C12H14N4NiO6 (P-1): theory against experiment

Volume. In the lab it is 9.86 Å³/atom (298 K, diffraction). Calculations give 9.09 Å³/atom with r2SCAN+rVV10.